1. NbO6Sr2Zr in #225: PBEsol+U density of states within about 0.2 eV of the Fermi level 0.202 states/eV per atom
2. Mn2Pd9Zr in #123: GGA-PBEsol net moment 0.71 μB per atom
3. BiO6Sr2Ta in #225: MS0 hole mass (harmonic mean over directions) 0.332 m_e
4. CoGa3Hf4 in #25: BEEF-vdW (remark: doubtful: it includes the strain energy of another functional's geometry) energy of formation -0.42 eV per atom
5. LuScCu2O2Se2 in P4mm, -3% uniaxial strain along [110]: RS-DDH calculated smallest direct gap 2.121 eV, median energy of the optical transitions 6.095 eV
6. Ag2F8Sr in #97: HSE volume 16.6 Å³ per atom
7. alpha-quartz silica in #154, +4.5% [0001]/[11-20] shear strain: r²SCAN calculated smallest direct gap 6.844 eV [measured: unstrained SiO2 (P42/mnm): optical gap = 8.75 eV (single crystal, 290 K, optical absorption threshold)]
8. AgCoNi in #156: r²SCAN net moment 0.83 μB per atom